Simulation summary

N1 Zr2 (001) surface (P42/mnm, no. 136), 4.9 Å slab
functional: MACE-MPA-0 (machine-learned potential)
specific surface energy: 2.10 J/m^2

Nb4AsP3 (Pmm2), Si substituting for As, 1 in 4
functional: DFT-PBE
ΔE_sub: 0.84 eV

CrMoCN (P-6m2), neutral C-on-N antisite, 32-atom cell, from the pure elements
functional: PET-OMAD-S (machine-learned potential)
formation enthalpy: 1.08 eV

GeBiTe2 (R-3m), (11-20) surface, 4.1 Å film
functional: DFT-PBEsol
remark: doubtful
density of states within about 0.2 eV of the Fermi energy: 0.434 states/eV per atom

zinc-blende ZnS (F-43m), neutral S vacancy, 32-atom cell
functional: HSE06@PBE
calculated widest band gap in the vicinity of the Fermi level: 2.897 eV
calculated energy of the lowest unoccupied state relative to the highest occupied state: 2.897 eV
observed: undoped ZnS (zincblende, F-43m): band gap 3.68 eV (300 K)

PaCl5 (C2/c), Hf substituting for Pa, 25% Hf
functional: rVV10
lattice parameter a: 7.735 Å
unit-cell parameter b: 11.10 Å
unit cell dimension c: 8.400 Å
mean dopant-site bond length (CN = 7): 2.559 Å
relative change in volume per atom: -2.849 %

Se5 Te3 W4, freestanding sheet
functional: HSE06@PBE
calculated E_gap: 1.97 eV

Cu8 O3 S1 (P-42m, no. 111), neutral sulfur-on-copper antisite (next to 2 O), 24-atom cell, chemical potentials of the pure elements
functional: DFT-PBEsol
formation enthalpy: 1.02 eV

As1 Cu1 Si1 Zr1 (100) surface (P4/nmm, no. 129), 7.3 Å slab
functional: DFT (r2SCAN)
specific surface energy: 1.72 J/m^2

MgO (Fm-3m), (001) surface, 8.4 Å film
functional: DFT-PBE
specific surface energy: 0.96 J/m^2
observed: surface energy 1.2 J/m² ((001) face, extrapolated to 0 K)

In1 Sb3 Se1 Te5 (Pm, no. 6)
functional: SevenNet-0+D3(BJ) (machine-learned potential)
GH: 11.35 GPa
Hill-averaged Young's modulus: 31.32 GPa
Poisson's ratio (Hill): 0.379

α-GeSe (Pnma, no. 62), freestanding sheet, 3 ML
functional: LAK
IP: 4.65 eV
observed: GeSe (orthorhombic layered, Pnma): ionisation energy 5.48 eV (XPS)

S1 Zr1 (P4/nmm, no. 129)
functional: DFT (LDA)
V/N: 16.9 Å³ per atom
observed: volume 19.88 Å³/atom (diffraction)

Cd1 Ge2 O6 Zn1 (R3, no. 146)
functional: HSE06@PBE
calculated widest band gap in the vicinity of the Fermi level: 3.321 eV
calculated energy of the lowest unoccupied state relative to the highest occupied state: 3.321 eV

antiperovskite Ca3SnO (Pm-3m), neutral Ca vacancy, 35-atom cell
functional: DFT-PBEsol
mean outward relaxation of the nearest neighbours around the defect: 0.173 Å
maximum host-atom displacement Δr_max: 0.181 Å

Al2 B6 Ru1 (R-3m, no. 166), neutral aluminum monovacancy, 36-atom cell, chemical potentials of the pure elements
functional: DFT (r2SCAN)
formation enthalpy: -2.12 eV

Fe2 Pd1 Pt1 (110) surface (Pmmm, no. 47), 6.5 Å slab
functional: DFT-PBEsol
density of states within about 0.2 eV of the Fermi energy: 0.853 states/eV per atom
maximum spin magnetic moment on a single atom: 3.066 μ_B

Mo3 O12 W1 (Amm2, no. 38), freestanding sheet, layer number N = 1
functional: hybrid DFT (HSE06)
calculated E_gap: 1.14 eV

I1 Ni2 P1 (100) surface (Pmn21, no. 31), 7.0 Å slab
functional: r2SCAN+rVV10
remark: doubtful: it includes the strain energy of another functional's geometry
specific surface energy: 0.32 J/m^2

Mg1 O6 Si2 Zn1 (Cm, no. 8)
functional: DFT (LDA)
calculated E_gap: 3.34 eV

Ga1 In3 Sb4 (P-43m, no. 215)
functional: DFT-PBE
formation energy from the elements: -0.12 eV atom⁻¹

Te-I, neutral oxygen in an interstitial position, 27-atom cell, chemical potentials of the pure elements
functional: PBE+D3(BJ)
remark: doubtful
formation enthalpy: -0.66 eV

In1 S1, freestanding sheet
functional: DFT-PBE
IP: 5.76 eV

TiVSi4 (P2/c), (010) surface, 16.9 Å film
functional: rev-vdW-DF2
calculated E_gap: 0.00 eV

InGaSbAs (R3m), (11-20) surface, 4.3 Å film
functional: vdW-DF2
remark: doubtful: it includes the strain energy of another functional's geometry
specific surface energy: 0.32 J/m^2

In2AlAs2Sb (Imm2), (100) surface, 6.4 Å film
functional: DFT (r2SCAN)
E_vac − E_CBM: 4.56 eV

Ge1 Ru2 Zn1 (P4/mmm, no. 123), neutral zinc-on-germanium antisite, 32-atom cell, chemical potentials of the pure elements
functional: DFT-PBEsol
formation enthalpy: 0.88 eV

Al1 In3 P4 (P-43m, no. 215)
functional: DFT (r2SCAN)
transverse acoustic velocity vT in polycrystalline form: 2.995 km/s
θD from the mean sound velocity: 343.1 K

N6 Nb5 Ta1 (P-62m, no. 189)
functional: MACE-MPA-0 (machine-learned potential)
remark: without LO-TO splitting
highest Γ-point phonon frequency: 597 cm⁻¹

AlGa3Se2S2, sheet
functional: DFT-PBE
remark: doubtful
IP: 5.79 eV

As2 Be2 Ca1 (P-3m1, no. 164)
functional: SCAN
remark: doubtful: it includes the strain energy of another functional's geometry
formation energy from the elements: -0.73 eV atom⁻¹

Mn (111) surface (Fm-3m, no. 225), 14.0 Å slab
functional: DFT-PBEsol
remark: doubtful
density of states within about 0.2 eV of the Fermi energy: 1.225 states/eV per atom